First-principles data

- KCaCl$_3$ (potassium calcium trichloride) (Cmcm, No. 63), neutral Cu in an interstitial position ($\mathrm{Cu_{i}}$), 30-atom cell, chemical potentials of the pure elements: SevenNet-l3i5 (machine-learned potential) defect formation energy 1.23 eV
- TeSeO4 (C2221): GGA-PBEsol (remark: doubtful: the cell and its end members may not have kept one structure) formation energy referenced to the P41212 phases of TeO$_2$ and SeO$_2$ 10.80 meV atom⁻¹
- AgNCO (P2$_1$/m, No. 11): rev-vdW-DF2 hole conductivity effective mass (directional harmonic mean) 1.493 m_0, G$_{Hill}$ 6.04 GPa, polycrystalline Young's modulus (Hill) 16.27 GPa, Poisson's ratio (Voigt–Reuss–Hill average) 0.347
- (10$\bar{1}$0) InCu$_4$Mn surface (P6$_3$mc, No. 186), 4.2 Å slab: GGA-PBEsol ⟨d$_{NN}$⟩ 2.489 Å, slab thickness between the outermost nuclei 2.968 Å, shortest interatomic distance d$_{min}$ 2.375 Å
- CuNaRbAs (P2$_1$/m, No. 11): GGA-PBEsol incompressibility 12 GPa
- PtTi$_3$Si$_4$ (Pm, No. 6), neutral Pt vacancy (VPt), 32-atom cell, chemical potentials of the pure elements: PET-MAD-S 1.6 (machine-learned potential) defect formation energy 1.73 eV
- (010) SnSe$_3$ surface (P2$_1$/m, No. 11), 8.2 Å slab: HSEsol (remark: doubtful: it includes the strain energy of another functional's geometry) surface formation energy 0.23 J/m^2
- Pd$_4$LaCaGe$_2$ (P$\bar{6}$m2, No. 187): r²SCAN electronic density of states near the Fermi level (within about 0.2 eV) 0.544 states/eV per atom
- (10$\bar{1}$0) IrMg$_3$Ca$_2$ surface (P6$_3$/mmc, No. 194), 15.3 Å slab: r²SCAN+D3(BJ) electronic density of states near the Fermi level (within about 0.2 eV) 0.610 states/eV per atom
- CaAl$_2$O$_4$ (calcium monoaluminate) (P2$_1$/m, No. 11), Ca-site Sr (SrCa), 1 in every 4 substituted: HSE unit-cell edge length a 5.567 Å, b-axis length 3.784 Å, cell length c 7.121 Å, ⟨d$_{NN}$⟩ (dopant site, 7-fold coordination) 2.489 Å, atomic volume change ΔΩ/Ω$_0$ 1.894 %
- (100) AuV surface (P2$_1$/m, No. 11), 5.5 Å slab: r²SCAN surface formation energy 1.39 J/m^2
- CoCu2Al2 (I4mm), (110) surface, 8.4 Å film: HISS (remark: doubtful: it includes the strain energy of another functional's geometry) surface formation energy 1.03 J/m^2
- In2AlBP4 (Amm2): GGA-PBEsol calculated largest spacing between adjacent energy levels near the Fermi level 0.273 eV, calculated energy of the lowest unoccupied state relative to the highest occupied state 0.273 eV
- (010) TlNa$_2$As surface (P2$_1$/m, No. 11), 4.5 Å slab: HSE calculated minimum direct band gap 1.010 eV
- CrP (chromium monophosphide) (C2/c, No. 15): GGA-PBEsol volume 11.5 A^3/atom; vs lab value: CrP (Pnma): volume 12.47 Å³/atom (diffraction)
- SnVTiTaS$_8$ (P2/m, No. 10): BEEF-vdW electronic density of states near the Fermi level (within about 0.4 eV) 0.337 states/eV per atom, DOS spin polarization near E$_F$ 58.50 %, largest local spin magnetic moment μ$_{spin}$ 1.570 Bohr magnetons, formation energy referenced to the P2/m phases of TaV$_2$SnS$_8$ and TaTi$_2$SnS$_8$ -1.879 meV atom⁻¹
- HgMg$_3$S$_4$ (Cmmm, No. 65), neutral Hg vacancy (VHg), 32-atom cell, chemical potentials of the pure elements: r²SCAN+D3(BJ) defect formation energy 2.08 eV
- (100) W$_2$Nb surface (Cmmm, No. 65), 6.4 Å slab: GGA-PBEsol surface formation energy 3.95 J/m^2
- Mo$_2$WNbC$_2$ (P2$_1$, No. 4), neutral Mo vacancy (VMo) (site 1 of 2), 24-atom cell, chemical potentials of the pure elements: GGA-PBEsol defect formation energy 3.41 eV
- KV3Sb5 (P6/mmm), neutral Sb vacancy (6-fold site), 27-atom cell: mBEEF electronic density of states near the Fermi level (within about 0.4 eV) 0.565 states/eV per atom
- Au$_3$Ir$_2$Hf$_3$ (P$\bar{6}$2m, No. 189), neutral Ir vacancy (VIr), 24-atom cell, chemical potentials of the pure elements: HSE (remark: doubtful: it includes the strain energy of another functional's geometry) defect formation energy 2.28 eV
- Sn$_4$CuAu$_3$ (P$\bar{3}$m1, No. 164), neutral Au vacancy (VAu) (site 2 of 4), 48-atom cell, chemical potentials of the pure elements: HSE (remark: doubtful: it includes the strain energy of another functional's geometry) defect formation energy 0.52 eV
- TaWN (P31m), (10-10) surface, 13.5 Å film: r²SCAN electronic density of states near the Fermi level (within about 0.2 eV) 0.523 states/eV per atom
- AlCuRh$_2$ (Fm$\bar{3}$m, No. 225), Cu-site Mn (MnCu), 1 in every 8 substituted: HSE electronic density of states near the Fermi level (within about 0.4 eV) 0.459 states/eV per atom, DOS spin polarization near E$_F$ -0.75 %, total spin moment m$_s$ of the cell 5.281 Bohr magnetons, largest local spin magnetic moment μ$_{spin}$ 4.175 Bohr magnetons
- AlSCl (P2$_1$/m, No. 11), neutral Cl vacancy (VCl), 48-atom simulation cell: HSE06+D3(BJ) calculated largest spacing between adjacent energy levels near the Fermi level 2.254 eV, calculated energy of the lowest unoccupied state relative to the highest occupied state 2.254 eV, total spin moment m$_s$ of the cell 1 Bohr magnetons, largest local spin magnetic moment μ$_{spin}$ 0.288 Bohr magnetons
- BiInTe (Pnma, No. 62), Te-site Sb (SbTe), 25% Sb substitution: HSE calculated largest spacing between adjacent energy levels near the Fermi level 0.643 eV, calculated energy of the lowest unoccupied state relative to the highest occupied state 0.000 eV
- Ga2GeTe (I-42d), (110) surface, 8.4 Å film: HISS calculated minimum direct band gap 1.759 eV
- Y2RhAl4Ge2 (I4/mmm), (101) surface, 8.1 Å film: GGA-PBEsol work function φ 4.00 eV
- GaSe, neutral Se-on-Ga antisite in a sheet, 36-atom cell: HSE (remark: doubtful) calculated largest spacing between adjacent energy levels near the Fermi level 1.049 eV
- Au$_4$Mg$_4$Ba$_3$ (Immm, No. 71): SevenNet-0 (machine-learned potential) volume 28.1 A^3/atom
- K2TaNbO6 (Fm-3m): HSE G$_{Hill}$ 133.5 GPa, polycrystalline Young's modulus (Hill) 329.9 GPa, formation energy referenced to the Pm$\bar{3}$m phases of KTaO$_3$ and KNbO$_3$ 0.375 meV atom⁻¹, Poisson's ratio (Voigt–Reuss–Hill average) 0.235, polycrystalline longitudinal elastic wave velocity v$_l$ 8.099 km/s, aggregate shear-wave velocity V$_S$ 4.764 km/s
- AuPdPt$_2$Mg$_4$ (R$\bar{3}$m, No. 166), Pt-site Ag (AgPt), 1 in every 8 substituted: r²SCAN unit-cell edge length a 4.504 Å, cell length c 22.07 Å, ⟨d$_{NN}$⟩ (dopant site, 8-fold coordination) 2.818 Å, atomic volume change ΔΩ/Ω$_0$ 0.889 %